Computed values

| Formula | Space group | System | Functional | Remark | Result | experiment |
|---|---|---|---|---|---|---|
| BeCsBr3 | #12 | neutral beryllium-site vacancy (VBe), 40-atom cell, from the pure elements | r²SCAN+SOC | doubtful: it includes the strain energy of another functional's geometry | energy of formation 4.7 eV | - |
| magnesium metagermanate ilmenite | - | ruthenium-on-germanium substitution (RuGe), 1 in 8 | r²SCAN | - | calculated maximum gap around the Fermi energy 1.851 eV; calculated ε(lowest unoccupied) − ε(highest occupied) 0.754 eV | undoped MgGeO3 (Pbca): optical gap 5.68 eV (polycrystal, 295 K, diffuse reflectance) |
| Mg3Y3Pd2Au | P-62m | (10-10) surface, 6.4 Å film | mBEEF | - | workfunction 3.2 eV | - |
| Zn5Cu6Ge (001) | #10 | 12.7 Å film | PBEsol | - | workfunction 4.8 eV | - |
| InTiHf2C | #123 | neutral antisite titanium on the indium sublattice (TiIn), 30-atom cell, from the pure elements | r²SCAN+D3(BJ)-ATM+SOC | doubtful: it includes the strain energy of another functional's geometry | energy of formation 0.8 eV | - |
| AlGa3N3As | #8 | zinc-on-aluminum substitution (ZnAl) (site 1 of 2), 1 in 4 | PET-OMat-S (machine-learned potential) | - | energy of substitution 1.7 eV | - |
| SnGeSTe | Pm | sheet, 1 layer | rVV10 | - | formation energy -0.2 eV/atom | - |
| Zn4HgMgTe6 | #8 | aluminum-on-zinc substitution (AlZn) (site 1 of 4), 25% Al | LDA | - | calculated maximum gap around the Fermi energy 0.455 eV; calculated ε(lowest unoccupied) − ε(highest occupied) 0.000 eV | - |
| Zr6RhAl2 | P-62m | Si substituting for Al, 1 in 6 | r²SCAN | - | lattice constant a 7.964 Å; c-axis lattice parameter 3.369 Å; mean dopant–neighbour distance over the 11 closest atoms 3.010 Å; relative variation of the volume per atom -0.683 % | - |
| ScVF6 | Fm-3m | - | LDA+U | doubtful: the run may have ended in a false, metastable or unconverged electronic or spin state | N(E) within ~0.4 eV of EF 0.380 states/eV per atom; maximum local spin moment 1.927 Bohr magnetons | - |
| LuGdO3 | #62 | - | r²SCAN | - | maximum local spin moment 6.755 Bohr magnetons | - |
| Ti4O | #47 | - | r²SCAN | - | lattice constant a 4.455 Å; b 5.782 Å; c-axis lattice parameter 8.222 Å | - |
| BeRbF3 | #19 | - | HSEsol | - | calculated energy gap 8.9 eV | - |
| tin(II) oxalate (SnC2O4) | #15 | germanium-on-tin substitution (GeSn), 1 in 6 | DSH | - | calculated maximum gap around the Fermi energy 5.179 eV; calculated ε(lowest unoccupied) − ε(highest occupied) 5.179 eV | - |
| YGe3 (100) | #63 | 10.0 Å film | r²SCAN | - | nearest-neighbor distance averaged over all atoms 2.588 Å; film thickness measured between the outermost atomic centers 8.075 Å; min. internuclear distance 2.428 Å | - |
| ordered Si0.5Ge0.25Sn0.25 | #42 | - | PET-OMAD-S (machine-learned potential) | - | cell volume per atom 25 Å^3/atom | - |